Calculated properties

With PET-OMAD-S (machine-learned potential), we obtain for ZnSnAl4O8 (C2/m) (+0.75% biaxial strain in the (001) plane) a volume of 10.6 Å³/atom.
With PBEsol, we obtain for SiO2 (P6222) (+1.5% uniaxial strain along [1-100]) a volume of 13.9 Å³/atom. When unstrained SiO2 (P6222) is measured, the volume is 13.23 Å³/atom (diffraction).